First-principles data

## FeMn6Pd (Pmm2)
DFT-PBEsol results
volume: 10.8 Å³/atom

## UFeSn (P-62m, hexagonal)
DFT (r2SCAN) results
remark: doubtful
volume: 20.2 Å³/atom

## Sn3Ge12Pb (P3m1, trigonal)
DFT (r2SCAN) results
volume: 26.1 Å³/atom

## Au7In2Ga2 (C2/m, monoclinic), at 15 GPa
DFT (r2SCAN) results
volume: 17.0 Å³/atom

## TiAgCuAl (F-43m, cubic)
DFT (LDA) results
volume: 14.3 Å³/atom

## wurtzite CdSe (P63mc, hexagonal)
DFT (r2SCAN) results
volume: 28.9 Å³/atom
experiment: volume 28.05 Å³/atom (diffraction)

## Ca2BiTaO6 (Fm-3m, cubic)
DFT (r2SCAN) results
volume: 15.1 Å³/atom

## ordered In0.4Ga0.6As (Imm2, orthorhombic)
DFT-PBEsol results
volume: 24.8 Å³/atom

## Cu3Se2 (R32), at 4 GPa
r2SCAN+SOC results
volume: 16.0 Å³/atom
experiment: Cu3Se2 (P-421m) at ambient pressure: volume 17.56 Å³/atom (diffraction)

## NiAuAgSn2 (P3m1, trigonal)
PET-OMat-S (machine-learned potential) results
volume: 19.9 Å³/atom

## CdSeO4 (Pmn21)
DFT-PBEsol results
volume: 13.6 Å³/atom

## Zr3Rh2Ga4 (P-6, hexagonal), at 8 GPa
vdW-DF3-opt1 results
volume: 16.1 Å³/atom